Calculated properties

PBE0 run on cubic Cr₂NiO₄ (space group #227) finished: spin magnetic moment of Ni = 1.68 Bohr magnetons, spin magnetic moment of Cr = 2.44 Bohr magnetons; vs measured: Cr2NiO4 (Fddd): ordered moment 1.83 μB (for Ni, 2 K, neutron powder diffraction), ordered moment 1.49 μB (for Cr, 2 K, neutron powder diffraction)
HSEsol run on B1 PbSe finished: V/N = 28 Å3/atom; vs measured: volume 28.71 Å³/atom (diffraction)
revPBE+D3 run on orthorhombic Cl₄CuRb₂ (space group #64) finished: spin magnetic moment of Cu = 0.53 Bohr magnetons
rVV10 run on kesterite Cu₂GeS₄Zn (space group #82) finished: calculated bandgap energy = 0.3 eV; vs measured: band gap 2.25 eV (single crystal, spectroscopic ellipsometry at room temperature)
BLYP run on cubic BaF₃Li (space group #221) finished: length of lattice vector a = 4.079 angstrom; vs measured: a = 4 Å (perovskite)
BLYP run on pyrite-type O₂Ru finished: elastic stiffness constant C33 = 429 GPa, elastic stiffness constant C44 = 149 GPa, elastic stiffness constant C66 = 149 GPa; vs measured: C44 144 GPa (cubic Pa-3, Brillouin scattering)
DFT-r2SCAN run on monoclinic B₃Ba₆S₁₂Sb (space group #14) finished: length of lattice vector a = 12.983 angstrom, b-axis lattice constant = 21.227 angstrom, c-axis lattice parameter = 8.499 angstrom, β = 101.91 deg
RPBE run on CsTbCdSe3 (space group Cmcm) (remark: 4f levels left out) finished: calculated direct band gap = 2.14 eV; vs measured: band gap 2.6 eV (single crystal, (001) face)
optB88-vdW run on cubic GaP finished: bulk elastic modulus = 76 GPa; vs measured: bulk modulus 88.7 GPa (zincblende)
G0W0@PBE run on wurtzite BeO, on the r2SCAN structure finished: calculated direct band gap = 10.78 eV; vs measured: band gap 10.5 eV (wurtzite, approximate value)
RPBE run on tetragonal BMn₂ finished: spin magnetic moment of Mn = 1.61 Bohr magnetons, spin magnetic moment of B = 0.00 Bohr magnetons
DFT-HSE06 run on wolframite-type MnMoO4 (space group P2/c), on the r2SCAN structure (remark: on the structure from r²SCAN) finished: clamped-ion dielectric permittivity ε(∞) = 6.14
BEEF-vdW run on MnSn2 (space group I4/mcm) finished: V/N = 21 Å3/atom; vs measured: volume 19.94 Å³/atom (157 K, diffraction)
HSE06, corrected for spin-orbit coupling run on CaSnSiO5 (space group C2/c) finished: E_form = -2.6 eV per atom
DFT-PBEsol run on diamond cubic Sn finished: bulk elastic modulus = 42 GPa; vs measured: bulk modulus 42.6 GPa (α (diamond cubic))
DFT-PBE run on tetragonal Al₁₄Ca₁₂O₃₃ (space group #82) (remark: without LO-TO splitting) finished: highest-frequency Γ mode without LO–TO splitting = 891 cm⁻¹
optB88-vdW run on fcc Pb finished: aggregate shear modulus = 11.3 GPa, polycrystalline Young's modulus E = 31.1 GPa, polycrystalline Poisson's ratio ν = 0.377, elastic stiffness constant C11 = 49.9 GPa, elastic stiffness constant C12 = 38.4 GPa, elastic stiffness constant C13 = 38.4 GPa; vs measured: shear modulus 5.59 GPa (293 K, typical value), Young's modulus 15.9 GPa (293 K), Poisson's ratio 0.45 (approximate), C11 48 GPa (single crystal, 298 K), C12 39 GPa (single crystal, 300 K)
DFT-PBE run on GaCl3 (space group C2/m) finished: calculated direct band gap = 4.17 eV
MACE-MPA-0 (a learned potential that was trained on PBE), at its own relaxed structure and not DFT's run on zinc-blende InP finished: V/N = 27 Å3/atom; vs measured: volume 25.03 Å³/atom (diffraction)
AM05 run on AlB2-type B₂Hf finished: E_form = -1.1 eV per atom; vs measured: formation enthalpy -329 kJ/mol (298 K)
r²SCAN+D4 run on Cu2ZnSiS4 (space group Pmn21) finished: E_form = -0.7 eV per atom
BLYP run on orthorhombic B₆LaNi₁₂ (space group #36) finished: E_form = -0.3 eV per atom
CAM-B3LYP run on Cs2CdGe3S8 (space group P212121), on the r2SCAN+rVV10 structure finished: calculated bandgap energy = 6.2 eV; vs measured: band gap 3.38 eV (orthorhombic)
DFT (LDA) run on Mn2SiO4 (space group Pnma) finished: E_form = -2.0 eV per atom; vs measured: formation enthalpy -1730.5 kJ/mol (298 K)